Computed values

When KAg2BN2 (I4/mmm) is calculated with DFT-r2SCAN, the unit-cell parameter a is 4.169 Å, the cell length c is 10.43 Å, the ρ is 5.377 g/cm3 and the mean nearest-neighbor separation is 1.974 Å.
When TaNb3AsP3 (Pmm2) (-0.75% uniaxial strain along [100]) is calculated with DFT-PBEsol, the unit-cell parameter a is 3.309 Å, the unit-cell edge length b is 3.368 Å, the cell length c is 11.40 Å, the ρ is 8.204 g/cm3, the mean nearest-neighbor separation is 2.523 Å and the distance from tantalum to the closest atom in its first coordination shell is 2.522 Å.
We ran DFT-PBE on LuMn5Sn (Pnma) and found that its unit-cell parameter a is 8.115 Å, its unit-cell edge length b is 4.977 Å and its cell length c is 10.45 Å.
We ran DFT-r2SCAN on cubic Laves phase Au2Pb and found that its unit-cell parameter a is 8.047 Å, its ρ is 15.32 g/cm3, its mean nearest-neighbor separation is 3.009 Å, its distance from lead to the closest atom in its first coordination shell is 3.336 Å and its longest Pb bond length in the first coordination shell is 3.485 Å. As measured, it has a = 7.914 Å (cubic Laves phase, 300 K, x-ray diffraction).
When Al3Ga4P7 (R3m) ((0001) plane strained biaxially by -1%) is calculated with DFT-PBE, the unit-cell parameter a is 3.854 Å, the cell length c is 67.06 Å, the ρ is 3.330 g/cm3, the mean nearest-neighbor separation is 2.368 Å, the distance from gallium to the closest atom in its first coordination shell is 2.368 Å and the longest Ga bond length in the first coordination shell is 2.388 Å.
We ran DFT-PBEsol on Cr2MoN4Zr (P3m1) (P3m1-type order, 12% pairs of dissimilar atoms) (remark: not the ground state; doubtful: the run may have ended in a false, metastable or unconverged electronic or spin state) and found that its unit-cell parameter a is 2.812 Å, its cell length c is 10.91 Å, its ρ is 7.722 g/cm3 and its mean nearest-neighbor separation is 2.079 Å.
We ran DFT-PBE on MoSi6W2 (Fmmm) (ε_[010] = -0.8%, uniaxial) and found that its unit-cell parameter a is 4.567 Å, its unit-cell edge length b is 7.807 Å, its cell length c is 13.71 Å, its ρ is 8.591 g/cm3, its mean nearest-neighbor separation is 2.592 Å and its distance from silicon to the closest atom in its first coordination shell is 2.582 Å.
We ran DFT-PBEsol on Mg2Na4S3Se (Fmm2) (ε_[010] = +1.5%, uniaxial) and found that its unit-cell parameter a is 8.802 Å, its unit-cell edge length b is 9.004 Å, its cell length c is 12.84 Å, its ρ is 2.061 g/cm3, its mean nearest-neighbor separation is 2.641 Å and its distance from magnesium to the closest atom in its first coordination shell is 2.550 Å.